Calculated properties

When Al4Nb7Mo in I4/mmm is calculated with DFT (r2SCAN) (remark: without LO-TO splitting), the highest phonon wavenumber at q = 0 (without LO–TO splitting) is 321 1/cm.
When InGaPSb in No. 156 is calculated with DFT-PBEsol (remark: without LO-TO splitting), the highest phonon wavenumber at q = 0 (without LO–TO splitting) is 304 1/cm.
We ran DFT (r2SCAN) on CaAgAl4Ge2 in No. 166 (remark: without LO-TO splitting) and found that its highest phonon wavenumber at q = 0 (without LO–TO splitting) is 305 1/cm.
Experiment gives InAs (F-43m) a highest zone-centre phonon of 221.8 cm⁻¹ (polycrystal, 295 K, micro-Raman). When InAs in No. 136 is calculated with PET-OMAD-S (machine-learned potential) (remark: without LO-TO splitting), the highest phonon wavenumber at q = 0 (without LO–TO splitting) is 229 1/cm.
We ran DFT (r2SCAN) on Lu2N in No. 166 (remark: without LO-TO splitting) and found that its highest phonon wavenumber at q = 0 (without LO–TO splitting) is 411 1/cm.
We ran r2SCAN+D3(BJ) on Mg3N2 in P63/mmc (remark: without LO-TO splitting) and found that its highest phonon wavenumber at q = 0 (without LO–TO splitting) is 703 1/cm.
When PdAu2InSb in P3m1 is calculated with hybrid DFT (HSE06) (remark: without LO-TO splitting), the highest phonon wavenumber at q = 0 (without LO–TO splitting) is 147 1/cm.
When BaCu3O4 in No. 65 (+1.5% uniaxial strain along [001]) is calculated with DFT-PBEsol (remark: without LO-TO splitting), the highest phonon wavenumber at q = 0 (without LO–TO splitting) is 551 1/cm.
When Ruddlesden-Popper Ba2ZrO4 in No. 139 is calculated with DFT (r2SCAN) (remark: without LO-TO splitting), the highest phonon wavenumber at q = 0 (without LO–TO splitting) is 535 1/cm.
When Rb2ZnSiTe4 in No. 121 is calculated with PET-OMAD-S (machine-learned potential) (remark: without LO-TO splitting), the highest phonon wavenumber at q = 0 (without LO–TO splitting) is 346 1/cm.
When MgAgPdAu in No. 47 is calculated with hybrid DFT (HSE06) (remark: without LO-TO splitting), the highest phonon wavenumber at q = 0 (without LO–TO splitting) is 236 1/cm.
We ran PET-OMat-S (machine-learned potential) on LiScSn2O6 in No. 146 (+2.4% uniaxial strain along [0001], other dimensions held) (remark: without LO-TO splitting) and found that its highest phonon wavenumber at q = 0 (without LO–TO splitting) is 624 1/cm.